Calculated properties

PET-OMAD-S (machine-learned potential) run on ScAuAg in P4/mmm finished: single-crystal elastic constant C44 = 60.75 GPa, isotropic Poisson ratio (VRH) = 0.323
r2SCAN+D3(BJ) run on Ta2PdS6 in C2/m finished: lattice constant a = 11.83 angstrom, cell length b = 3.277 angstrom, unit-cell parameter c = 9.965 angstrom, mass density = 6.292 g/cm^3, mean NN distance = 2.399 angstrom, conventional unit cell angle β = 115.5 deg [expt.: a = 11.787, b = 3.272, c = 9.971 Å (diffraction, on the paper's own axes)]
DFT-PBEsol run on Y6Cu2ZnAg3 in I4mm finished: E_f = -0.30 eV per atom
DFT-PBEsol run on anti-La2O3-type trimagnesium dinitride finished: mh* (harmonic average over directions) = 0.395 m₀
LDA (VWN) run on ScVIr6 in P4/mmm finished: N(E) within ~0.2 eV of EF = 0.777 states/eV per atom
DFT-r2SCAN run on PdSiSe in Pca21, on the lattice of PdSiS finished: VRH shear modulus G = 73.39 GPa, aggregate Young's modulus Y (VRH) = 193.2 GPa, isotropic Poisson ratio (VRH) = 0.316, aggregate compressional wave velocity VP = 6.166 km s⁻¹, transverse wave speed cT in a polycrystalline solid = 3.196 km s⁻¹
DFT-PBEsol run on Na3VTe4 in R3m finished: E_f = -0.53 eV per atom
MS2 run on TiFe3Al2 in P4/mmm, -2.4% biaxial strain in the (001) plane finished: net spin moment = 0.13 μB per atom